{"compound": "WNbSi3C5", "space_group": "P3m1, No. 156", "method": "PET-OMat-S (machine-learned potential)", "V/N [Å^3/atom]": 12}
{"compound": "Nb8Fe", "space_group": "Fmmm, No. 69", "method": "DFT-PBEsol", "V/N [Å^3/atom]": 17}
{"compound": "TaPd", "space_group": "P4/nmm, No. 129", "method": "BLYP", "V/N [Å^3/atom]": 17}
{"compound": "Ag3Ga2", "space_group": "C2/m, No. 12", "method": "DFT-r2SCAN", "V/N [Å^3/atom]": 18}
{"compound": "Ag3Sn", "space_group": "P6_3/mmc, No. 194", "system": "(10-10) in-plane biaxial strain of -1.6%", "method": "DFT-PBEsol", "V/N [Å^3/atom]": 18, "experiment": "unstrained Ag3Sn (Pmmn): volume = 18.49 Å³/atom (diffraction)"}
{"compound": "IrIn2", "space_group": "Fddd", "system": "-3% biaxial strain in the (001) plane", "method": "DFT-HSE06", "V/N [Å^3/atom]": 19}
{"compound": "Hf2WSe3Te3", "space_group": "P3m1", "method": "rev-vdW-DF2", "V/N [Å^3/atom]": 26}
{"compound": "Pb3Hg2Zn3S8", "space_group": "P3m1, No. 156", "method": "PET-OMat-S (machine-learned potential)", "V/N [Å^3/atom]": 27}
{"compound": "C15 HfMo2", "method": "DFT-r2SCAN", "V/N [Å^3/atom]": 18, "experiment": "volume = 17.90 Å³/atom (diffraction)"}
{"compound": "GaIn3AlN5", "space_group": "R3m, No. 160", "system": "-0.75% strain applied along the [11-20] axis", "method": "r2SCAN+D4", "V/N [Å^3/atom]": 14}
{"compound": "BaCrSe3", "space_group": "Pm-3m", "method": "PET-OMat-S (machine-learned potential)", "remark": "not the ground state", "V/N [Å^3/atom]": 25}
{"compound": "TiWCo5RhAl4", "space_group": "Pmmm, No. 47", "method": "DFT-PBEsol", "V/N [Å^3/atom]": 12}
{"compound": "K2FeSe2", "space_group": "Ibam, No. 72", "method": "DFT-HSE06", "V/N [Å^3/atom]": 29}
{"compound": "Sn3Si2GeN8", "space_group": "Cm, No. 8", "method": "vdW-DF-cx", "V/N [Å^3/atom]": 11}
{"compound": "Pt7Al", "space_group": "Fm-3m", "system": "at 6 GPa", "method": "DFT-PBEsol", "V/N [Å^3/atom]": 15}
{"compound": "tetra-auricupride (AuCu)", "system": "(100) in-plane biaxial strain of -1.5%", "method": "rev-vdW-DF2", "V/N [Å^3/atom]": 15, "experiment": "unstrained AuCu (P4/mmm): volume = 14.39 Å³/atom (diffraction)"}
{"compound": "Pd5Cu4", "space_group": "I4/mmm, No. 139", "method": "EAM (force field)", "V/N [Å^3/atom]": 14}
{"compound": "La2Pt3Hg3", "space_group": "Amm2, No. 38", "method": "DFT (LDA)", "V/N [Å^3/atom]": 22}
{"compound": "WMo2Ni2", "space_group": "I4mm, No. 107", "method": "DFT-PBEsol", "V/N [Å^3/atom]": 13}
{"compound": "VTiTaC3", "space_group": "Imm2, No. 44", "method": "rev-vdW-DF2", "V/N [Å^3/atom]": 10}
{"compound": "Sr2Mg2SiGe", "space_group": "P2_1/m, No. 11", "method": "DFT-r2SCAN", "V/N [Å^3/atom]": 26}
{"compound": "In3GaTeSe3", "space_group": "R3m, No. 160", "method": "PET-OMat-S+D3(BJ) (machine-learned potential)", "V/N [Å^3/atom]": 29}
{"compound": "SNF3", "space_group": "Pnma, No. 62", "method": "DFT (LDA)", "V/N [Å^3/atom]": 13}
{"compound": "Mn2Ge", "space_group": "P63/mmc", "system": "spins alternating (11-20) planes", "method": "DFT-PBEsol", "V/N [Å^3/atom]": 12}